Compound  Space group  System  Method  Average volume per atom [Å3/atom]  expt.
Au₂Lu  Fd-3m  -  r2SCAN meta-GGA  20.2  -
2H-aluminum nitride  -  +4.5% biaxial strain in the (0001) plane  DFT (PBE)  11.3  unstrained AlN (P63mc): volume 10.43 Å³/atom (diffraction)